Simulation summary

## SnIn2S (R-3m, #166)
HSE03 results
C44: 19.85 GPa

## ordered Mg0.2Zn0.8Te (I-4, #82)
DFT (PBEsol) results
E_f: -0.48 eV atom⁻¹

## InLi2CaS4 (I-42m, #121)
vdW-DF-cx results
remark: doubtful: it relaxed to a cell whose proportions differ from the given one's by over 8%
theoretical E_g: 0.00 eV

## Zr6GaSi (Pm-3)
HSE06 hybrid DFT results
theoretical E_g: 0.00 eV

## Tl2Ga2AlSb5 (R3m)
HSE06 hybrid DFT results
atomic volume: 32.1 Å³/atom

## HfSi (hafnium monosilicide) (F-43m, #216)
r²SCAN-L results
theoretical E_g: 0.31 eV

## ordered Ga0.4Al0.6As (Cm, #8)
HSE06 hybrid DFT results
theoretical minimum direct band gap: 2.171 eV

## Ca2SnO4 (calcium orthostannate) (I4/mmm, #139)
M06-SX results
atomic volume: 13.8 Å³/atom
measured: Ca2SnO4 (Pbam): volume = 13.02 Å³/atom (diffraction)